ZrSnBr<sub>6</sub> (zirconium tin bromide) (space group P312, #149) by r²SCAN+rVV10 → theoretical band gap 2.29 eV
BaNiSi<sub>2</sub> (barium nickel silicide) (space group Cmcm, #63) by r2SCAN → theoretical band gap 0.00 eV
NaSi<sub>2</sub>H (space group P3m1, #156) by HSE06 → theoretical band gap 2.04 eV
beta-mercury(II) chromate by HSE06 → theoretical band gap 2.70 eV
Sr(IO<sub>3</sub>)<sub>2</sub> (strontium iodate) (space group Aea2, #41) by r²SCAN+rVV10 → theoretical band gap 3.87 eV
Sc2Cu4Si4H (space group P4mm), no spin by r2SCAN → theoretical band gap 0.00 eV
KSiBO<sub>4</sub> (space group P-6, #174) by HSE06 → theoretical band gap 7.00 eV
PdO<sub>2</sub> (palladium(IV) oxide) (space group P-3m1, #164) by HSE06 → theoretical band gap 2.43 eV
Pt<sub>5</sub>Ga intermetallic (space group P-62m, #189) by r2SCAN → theoretical band gap 0.00 eV
NaB<sub>2</sub>O<sub>2</sub>N (space group Fmm2, #42) by HSE06 → theoretical band gap 3.34 eV
Li<sub>3</sub>Te<sub>2</sub> (lithium telluride) (space group P4/nmm, #129) by r2SCAN → theoretical band gap 0.00 eV
Li<sub>5</sub>Pd<sub>8</sub>Pb<sub>3</sub> intermetallic (space group Pm-3m, #221) by r²SCAN+rVV10 → theoretical band gap 0.00 eV
AcGaGe (actinium gallium germanide) (space group P-6m2, #187) by r2SCAN → theoretical band gap 0.00 eV
orthorhombic BiLi₂Rb (space group Pmmn) by HSE06+D3 → theoretical band gap 0.98 eV
BaCuTeF (space group P4/nmm, #129) by r2SCAN → theoretical band gap 1.23 eV [experimental value: band gap = 2.3 eV (P4/nmm, 298 K, bulk)]
Rb<sub>3</sub>W<sub>2</sub>Co<sub>4</sub>As<sub>6</sub> (rubidium tungsten cobalt arsenide) (space group I4/mmm, #139), no spin by r2SCAN → theoretical band gap 0.00 eV
GdTiAs (gadolinium titanium arsenide) (space group I4/mmm, #139) by r2SCAN → theoretical band gap 0.00 eV
Pb<sub>4</sub>Sc<sub>16</sub>O<sub>19</sub>F<sub>18</sub> (space group C2, #5) by HSE06+D3 → theoretical band gap 3.79 eV
half-Heusler titanium cobalt antimonide by HSE06 → theoretical band gap 1.42 eV
PbZnCl<sub>6</sub> (lead zinc chloride) (space group C2, #5) by HSE06 → theoretical band gap 2.76 eV
SrTbAl<sub>4</sub> intermetallic (space group R-3m, #166) by BEEF-vdW (remark: 4f levels left out) → theoretical band gap 0.00 eV
CsInO<sub>2</sub> (cesium indium oxide) (space group P6<sub>3</sub>/mmc, #194) by DD-r²SCANH with spin-orbit coupling → theoretical band gap 4.54 eV
LiSi11BO24 (space group P1) by DD-r²SCANH → theoretical band gap 10.47 eV
WN<sub>2</sub> (tungsten dinitride) (space group P-6m2, #187) by HSE06 → theoretical band gap 1.66 eV
LiAuF<sub>6</sub> (lithium hexafluoroaurate) (space group R-3, #148) by HSE06 with spin-orbit coupling → theoretical band gap 4.29 eV
Bi<sub>2</sub>Pd<sub>2</sub>Pt<sub>7</sub>Te<sub>6</sub> (bismuth palladium platinum telluride) (space group R3m, #160) by r²SCAN+rVV10 → theoretical band gap 0.00 eV
LaFeH<sub>7</sub> (lanthanum iron hydride) (space group R3m, #160) by r2SCAN → theoretical band gap 1.97 eV
LiMg<sub>6</sub>Zn<sub>2</sub>ScO<sub>10</sub> (space group C2/m, #12) by HSE06 → theoretical band gap 5.45 eV
CaO (burnt lime) by HSE06 → theoretical band gap 5.31 eV [experimental value: band gap = 7.0 eV]
K<sub>2</sub>SnO<sub>3</sub> (potassium metastannate) (space group Pnma, #62), start: r²SCAN by GW (G₀W₀@r²SCAN) → theoretical band gap 4.88 eV
ordered AgI<sub>0.5</sub>Br<sub>0.5</sub> (space group Fd-3m, #227) by HSE06 → theoretical band gap 1.90 eV
ZrTi<sub>2</sub>Ga intermetallic (space group Amm2, #38) by r2SCAN → theoretical band gap 0.00 eV